Computed values

| Crystal | Space group | Case | Theory | Remark | Result | experiment |
|---|---|---|---|---|---|---|
| TaMo3S8 | No. 187 | - | PBE+D3(BJ) | - | unit-cell edge length a 3.187 angstrom; unit-cell edge length c 24.04 angstrom | - |
| W2MoGeSi5 | No. 107 | neutral missing silicon atom (VSi) (site 2 of 5), supercell of 36 atoms | PBEsol | - | average DOS within approximately ±0.4 eV of the Fermi level 0.282 states/eV per atom | - |
| α-cesium lead chloride | - | - | PBEsol | - | volume per atom 35 Å^3/atom | volume = 35.22 Å³/atom (diffraction) |
| GeSi3O8 | C2 | B substituting for Si (site 1 of 2), 1 in 6 | r2SCAN | - | net spin magnetization integrated over the cell 1 μ_B; largest local magnetic moment (spin contribution) 0.249 μ_B | - |
| WGe2SiO8 | No. 71 | substitutional nitrogen on the oxygen site (NO) (next to 2 Ge and 1 W), 12.5% N doping | PBE | doubtful | average DOS within approximately ±0.4 eV of the Fermi level 0.207 states/eV per atom | - |
| PdPtGe2 | Pmn21 | - | PBE | - | E_f -0.5 eV atom⁻¹ | - |
| ordered Hg0.4Zn0.6Te0.2S0.4Se0.4 | No. 6 | - | PET-OMat-S (machine-learned potential) | - | E_f -0.4 eV atom⁻¹ | - |
| rock-salt SnSe | Fm-3m | (001) surface, 6.0 Å film | r2SCAN | doubtful: it includes the strain energy of another functional's geometry | E_surf 0.1 J m⁻² | - |
| gallium(II) sulfide (GaS) | - | 2D sheet | MS2 | - | electron affinity (EA) 3.8 eV | - |
| molybdenum (Mo) | No. 229 | (111)-oriented surface, d_slab = 8.1 Å | PBEsol | - | average DOS within approximately ±0.2 eV of the Fermi level 0.722 states/eV per atom | - |
| In5As3Sb2 | I-4m2 | - | PET-OMAD-S (machine-learned potential) | - | lowest zone-centre optic mode frequency (negative when imaginary) 34.26 cm^-1 | - |
| sodium cuprate(III) (NaCuO2) | No. 12 | (010)-oriented surface, d_slab = 6.9 Å | WC | - | electron affinity (EA) 3.7 eV | - |
| Hf5C3N2 | No. 12 | substitutional sulfur on the carbon site (SC) (site 1 of 2), substitution level 1/9 | PBEsol | doubtful: it includes the strain energy of another functional's geometry | substitutional energy -0.2 eV | - |
| Zn2SSe | R3m | - | PBE | - | unit-cell edge length a 3.947 angstrom; unit-cell edge length c 19.36 angstrom; mass density 4.611 g/cm³; mean nearest-neighbor separation 2.387 angstrom; shortest nearest-neighbor distance 2.354 angstrom | - |
| ordered Mg0.25Zn0.75S0.5Se0.5(11-20) slab | No. 156 | d_slab = 10.0 Å | r²SCAN+D3(BJ)-ATM | doubtful: it includes the strain energy of another functional's geometry | E_surf 0.5 J m⁻² | - |
| Hg2SeTe | P3m1 | (11-20) surface, 11.2 Å film | PBEsol | - | E_surf 0.1 J m⁻² | - |
| cadmium metavanadate (CdV2O6) | No. 12 | (010)-oriented surface, d_slab = 5.4 Å | PBE+D2 | - | valence band maximum below the vacuum level 7.5 eV | - |
| ordered W0.5Mo0.5Ge0.5Si1.5(010) slab | No. 38 | d_slab = 9.2 Å | PW91 | - | workfunction 4.4 eV | - |
| Hg4ZnS5 | R3m | (11-20) surface, 4.2 Å film | HSE06+D4 | - | computed Eg (direct) 2.263 eV | - |
| A15 niobium-germanium | - | - | r²SCAN+rVV10 | doubtful | average DOS within approximately ±0.4 eV of the Fermi level 0.963 states/eV per atom | - |
| ordered Ga0.125Al0.875 | No. 65 | neutral gallium-on-aluminum antisite (GaAl) (next to 12 Al), supercell of 32 atoms | LDA | - | average DOS within approximately ±0.4 eV of the Fermi level 0.392 states/eV per atom | - |
| ordered Sc2S1.5Se1.5 | - | 2D sheet | HSE06 | - | electron affinity (EA) 4.7 eV | - |
| zincblende aluminum nitride | - | neutral missing nitrogen atom (VN), supercell of 54 atoms | revPBE | - | net spin magnetization integrated over the cell 0.999 μ_B; largest local magnetic moment (spin contribution) 0.111 μ_B | - |
| Cu2WS2Se2 | No. 3 | - | PET-OMat-S+D3(BJ) (machine-learned potential) | - | B0 34 GPa | - |
| ordered MoS1.5Se0.5 | No. 164 | neutral selenium-on-sulfur antisite (SeS) (site 2 of 3), supercell of 36 atoms | PBE+D3(BJ) | - | mean outward relaxation of the nearest neighbours around the defect 0.041 angstrom; largest displacement of a host atom 0.047 angstrom | - |
| Hf4N3 | No. 139 | - | PBE | - | average DOS within approximately ±0.2 eV of the Fermi level 0.448 states/eV per atom | - |
| Mn2SeTe | R3m | - | r2SCAN | not the ground state; doubtful: it includes the strain energy of another functional's geometry | E_f -0.7 eV atom⁻¹ | - |
| ordered In0.6Al0.4As | No. 44 | - | PBEsol | - | volume per atom 26 Å^3/atom | - |
| rocksalt niobium carbide | No. 225 | neutral missing niobium atom (VNb), 54-atom simulation cell, C-rich chemical potentials | MACE-MPA-0 (machine-learned potential) | - | formation energy 3.5 eV | - |
| 4H-silver(0001) slab | - | d_slab = 16.7 Å | SCC-DFTB (tight binding) | - | E_surf 1.1 J m⁻² | Ag (Fm-3m): mean surface energy = 1.14 J/m² (crystal-vapor) |
| ZrSn2S6 | No. 12 | 2D sheet, thickness 1 layer | rev-vdW-DF2 | - | effective mass of electrons 0.65 m_0 | - |
| Al2Si2O7 | - | slab model of the (001) surface, roughly 9 angstroms thick, using the ordered phase's crystallographic axes, outermost aluminum atoms replaced by indium | LDA | - | computed band-gap energy 2.1 eV | - |